## potassium lead phosphide (KPbP) (R3m, rhombohedral)
r2SCAN+rVV10 results
volume: 31 Å^3/atom

## Hf3NbOs4 (I4/mmm)
r2SCAN meta-GGA results
volume: 17 Å^3/atom

## ruthenium manganese antimonide (Ru2MnSb) (Fm-3m, cubic)
r2SCAN meta-GGA results
volume: 15 Å^3/atom

## thallium magnesium cadmium fluoride (Tl2MgCdF6) (P4/mmm, tetragonal)
HSE06 hybrid DFT results
volume: 16 Å^3/atom

## lithium yttrium silicide (Li2YSi2) (P4/mmm, tetragonal)
GGA-PBE results
volume: 18 Å^3/atom

## niobium dioxyfluoride (Pma2, orthorhombic)
r2SCAN+D4 results
volume: 15 Å^3/atom

## magnesium nickel boride (Mg2Ni5B4) (Fmmm, orthorhombic)
r2SCAN meta-GGA results
volume: 10 Å^3/atom

## Hf2Al3C4 (P63/mmc)
r2SCAN meta-GGA results
volume: 12 Å^3/atom

## Mn2FeAsO6 (R3, rhombohedral)
PBE0 results
volume: 11 Å^3/atom

## ArNi2F6 (Fd-3m)
r2SCAN+rVV10 results
volume: 13 Å^3/atom

## CaAl3GeS5 (P-3m1, trigonal)
r2SCAN meta-GGA results
volume: 23 Å^3/atom

## orthoferrite SmFeO3
r2SCAN meta-GGA results
volume: 12 Å^3/atom
measured: volume 11.64 Å³/atom (296 K, diffraction)

## Ti3TaC2N2 (R-3m, rhombohedral)
r2SCAN meta-GGA results
volume: 10 Å^3/atom

## Mn2PI (P-3m1, trigonal)
r2SCAN meta-GGA results
volume: 23 Å^3/atom

## LiFePO5 (C2/m, monoclinic)
r2SCAN+U results
volume: 11 Å^3/atom

## NbI3Br (P-1, triclinic)
r2SCAN+D4 results
volume: 36 Å^3/atom

## BaBeSe2 (C2/c)
GGA-PBE results
volume: 26 Å^3/atom

## Sr2MgO2Cl2 (I4/mmm, tetragonal)
r2SCAN+rVV10 results
volume: 18 Å^3/atom

## scandium beryllium arsenide (ScBe3As3) (R-3, rhombohedral)
r2SCAN meta-GGA results
volume: 17 Å^3/atom

## sodium molybdenum fluoride (Na2MoF6) (P-31m, trigonal)
r2SCAN+U results
volume: 13 Å^3/atom

## intermetallic ScAu8 (I4/mmm, tetragonal)
r2SCAN meta-GGA results
volume: 18 Å^3/atom

## intermetallic Ba5Al5Pb (P-6m2, hexagonal)
r2SCAN meta-GGA results
volume: 33 Å^3/atom

## MgTi(BO3)2 (R-3, rhombohedral)
GGA-PBE results
volume: 9 Å^3/atom

## intermetallic HfGa (Cmcm, orthorhombic)
r2SCAN meta-GGA results
volume: 18 Å^3/atom
measured: HfGa (Pbcm): volume 18.35 Å³/atom (diffraction)